Computed values

ScTiFe4 in F-43m, no. 216 by r2SCAN+rVV10 (remark: doubtful) → electronic density of states near the Fermi level (within about 0.2 eV) 0.388 states/eV per atom, spin polarization near the Fermi level -16.43 %, max. atomic spin moment m_s 2.518 Bohr magnetons
BaSeSO6 in R3, +0.8% biaxial strain in the (0001) plane by rVV10 (remark: without LO-TO splitting) → top zone-centre optical mode 1166 cm-1
TiSeHI in R3m, no. 160 by rVV10 → V/N 19.3 A^3/atom
NiAu7 in Fm-3m by MS-B86bl → heat of formation 0.05 eV per atom
AgGa2S3I in Cm by r2SCAN meta-GGA → conduction-band effective mass 0.24 m0
Na2HgO2 in I4/mmm, no. 139, under uniaxial strain of -0.5% in the [100] direction by PBEsol+D3 → computed electronic band gap 1.61 eV
Cu3Nb2O8 in P-1, no. 2 by BEEF-vdW (remark: not the ground state) → electronic density of states near the Fermi level (within about 0.4 eV) 0.227 states/eV per atom, spin polarization near the Fermi level -6.58 %, max. atomic spin moment m_s 0.582 Bohr magnetons; vs experiment: ordered moment = 0.69 μB (triclinic, polar helicoidal magnetic phase, powder, for Cu, 1.6 K)
BaWS4 in I41/a by GW (G0W0 from r2SCAN) → computed direct band gap 3.031 eV
ordered WGe0.5Si1.5 in C2, no. 5 by DFT (PBEsol) → V/N 13.7 A^3/atom
LaAuO2 in R-3m, no. 166 by N12 → computed direct band gap 2.855 eV
InAlTe3 in Cmc21 by HSE06+D3(BJ) (remark: without LO-TO splitting) → top zone-centre optical mode 361 cm-1
Al3GaC2O2 in Fmm2, no. 42, under uniaxial strain of +1.6% in the [010] direction by PET-OMAD-S (machine-learned potential) → V/N 11.4 A^3/atom